{"formula": "tetragonal Ba2NbO4", "sg": "I4/mmm, tetragonal", "xc": "r²SCAN", "average volume per atom [Å3/atom]": 16}
{"formula": "orthorhombic Ba5Pd4S2", "sg": "Immm, orthorhombic", "xc": "PBEsol", "E_f [eV per atom]": -1.1}
{"formula": "CsGe7P15", "sg": "R3m", "case": "temperature: 900, bands: hse06, carriers: electrons, doping: 19", "xc": "phonons at Γ and the response to a field (r2SCAN+rVV10)", "εs (AMSET input)": 12.9, "effective polar optical phonon energy [meV]": 20}
{"formula": "orthorhombic KCaVO4", "sg": "Pna2_1, orthorhombic", "xc": "HSE06", "E_f [eV per atom]": -2.7}
{"formula": "rhombohedral Pd3B2", "sg": "R-3c, rhombohedral", "case": "spin-orbit: if heavy", "xc": "r²SCAN", "ω_log (r2SCAN, with any SOC correction) [meV]": 16.6, "λ⟨ω²⟩ (r2SCAN, with any SOC correction) [meV²]": 261}
{"formula": "tetragonal YPd2B2C", "sg": "I4/mmm, tetragonal", "case": "(1 1 2) surface", "xc": "r²SCAN", "work function Φ [eV]": 4.1}
{"formula": "LiTiOF", "sg": "Pc", "xc": "r²SCAN", "average volume per atom [Å3/atom]": 10}
{"formula": "trigonal Tl2ReO3F3", "sg": "P3m1, trigonal", "xc": "r2SCAN+rVV10", "B0 [GPa]": 39}
{"formula": "orthorhombic Tl2Nb2O7", "sg": "I2_12_12_1, orthorhombic", "case": "gap: HSE06, wavelength: 248, period: 100, width: 30, height: 150", "xc": "r2SCAN with the gap of HSE06, with independent particles", "index of refraction of the film at 248 nm": 3.19, "extinction coefficient k of the film at 248 nm": 1.42}
{"formula": "Ba3Mn7O10", "sg": "Pmmm", "case": "element: O", "xc": "harmonic phonons (r2SCAN+U, with PBEsol+U's Born charges)", "square root of the one-axis MSD of oxygen atoms at 0 K calculated with r²SCAN+U [Å]": 0.0609, "square root of the one-axis MSD of oxygen atoms at 298 K calculated with r²SCAN+U [Å]": 0.091}
{"formula": "hexagonal NF3", "sg": "P6_3mc, hexagonal", "case": "(0001) surface", "xc": "r2SCAN+rVV10", "γ_surf [J m⁻²]": 0.1}
{"formula": "orthorhombic Ba5SrO6", "sg": "Cmmm, orthorhombic", "xc": "HSE06", "E_f [eV per atom]": -2.6}
{"formula": "monoclinic Ag2Ti2VO6(PO4)", "sg": "C2, monoclinic", "xc": "r2SCAN+rVV10", "average volume per atom [Å3/atom]": 12}
{"formula": "hexagonal Bi3(TeO6)(BO3)", "sg": "P6_3, hexagonal", "xc": "HSE06", "E_f [eV per atom]": -1.4}
{"formula": "Ta5Se2", "sg": "I4/mmm", "xc": "r2SCAN, for the best-conducting or the mean polarisation", "remark": "above a zero of ε1 at 1.11 eV that is too damped to count", "energy of the lowest-lying plasmon mode for the most conducting or the mean polarization [eV]": 22.21}
{"formula": "tetragonal ordered BeTe0.8S0.2", "sg": "I-4m2, tetragonal", "xc": "HSE06", "theoretical band gap [eV]": 2.5}
{"formula": "cubic Sc3ZrON3", "sg": "Pm-3m, cubic", "case": "spin-orbit: if heavy", "xc": "r2SCAN with the coupling to phonons", "γ (r2SCAN, with SOC correction if any) [mJ/(mol K²)]": 6.22}
{"formula": "hexagonal Ba3Pd2S", "sg": "P6_3/mmc, hexagonal", "xc": "r²SCAN", "shear modulus [GPa]": 15, "Young modulus [GPa]": 40}
{"formula": "cubic AuAt", "sg": "F-43m, cubic", "xc": "Boltzmann transport at a constant relaxation time (r2SCAN's bands fitted to HSE06's, with spin-orbit coupling)", "thermopower at 300 K for electron doping of 10²⁰ cm⁻³ within the constant scattering time approximation [μV/K]": -45, "conductivity effective mass at a hole concentration of 10²⁰ cm⁻³ and 300 K [m₀]": 0.44, "S (p-type, 10²⁰ cm⁻³, 300 K, constant τ) [μV/K]": 69, "thermoelectric power factor (PF) anisotropy ratio, best/worst axis, with electron doping optimized for the best axis (T = 300 K)": 1.0, "p-type power factor anisotropy at 300 K (best-axis peak over worst-axis value at the same doping)": 1.0, "complexity factor Nv*K* at an electron doping level of 10²⁰ cm⁻³ and T = 300 K": 1.0}
{"formula": "rhombohedral KNbO3", "sg": "R3m", "xc": "r²SCAN", "E_f [eV per atom]": -2.8, "measured": "KNbO3 (orthorhombic perovskite, Amm2): formation enthalpy -1336 kJ/mol, or -2.769 eV/atom (powder, 298 K, oxide melt solution calorimetry with thermochemical cycle)"}
{"formula": "half-Heusler HfCoSb", "xc": "r2SCAN with the gap of HSE06, with independent particles", "extinction coefficient k of the film at 365 nm": 2.45, "index of refraction of the film at 365 nm": 4.68}
{"formula": "Zn10Si9As12P4Te4", "sg": "I-4", "xc": "r2SCANh", "average volume per atom [Å3/atom]": 22}
{"formula": "cubic PtSbAs", "sg": "P2_13, cubic", "xc": "r²SCAN", "magnetic moment [Bohr magnetons per atom]": 0.0}
{"formula": "tetragonal ordered Mg0.25Zn0.75Se", "sg": "I-42m, tetragonal", "xc": "r²SCAN", "electron DOS mass [m₀]": 0.15, "hole density-of-states effective mass [m₀]": 2.37, "closest approach in energy of the next band to the lowest conduction band in the vicinity of the CBM [eV]": 1.19, "effective electron mass mn* in the direction of lowest mass [m₀]": 0.16, "maximum directional electron effective mass [m₀]": 0.16, "splitting between the spin-up and spin-down conduction band minima [eV]": 0.00}